DFT results

HSE06 gives Ni2Fe3 (P4/mmm) a magnetic moment of 2.1 μ_B/atom. Experiment gives Fe0.6Ni0.4 (alloy, Fm-3m) a saturation moment per atom of 1.78 μB (magnetisation).
PBEsol gives RuCrV6 (Cmmm) an E_f of -0.2 eV per atom.
r2SCAN gives AlIn4P4Sb (Imm2) (biaxially strained by +1.5% in the (001) plane) a mean atomic volume of 27 Å3/atom.
PBEsol gives α-PtTi (biaxially strained by -2% in the (100) plane) a computed band-gap energy of 0.0 eV.
mBEEF predicts that GdH3 (P63/mmc) (biaxially strained by -2% in the (0001) plane) has a density of states N(E) averaged over approximately EF ± 0.2 eV of 0.019 states/eV per atom, a maximum local spin moment of 6.847 μ_B, a strain energy Es of 6.876 meV per atom and a ⟨σ∥⟩ (tension positive) of -5.058 GPa.
PBEsol predicts that Sc2GaN3 (Amm2) has a computed band-gap energy of 1.1 eV.
PBEsol gives In3La6PSe2 (C2/m) a Debye temperature from elastic wave velocities of 212.6 K.
HSE06+D3 gives C18H8N4O2 (C2/m) an average electron effective mass of 1.38 m0.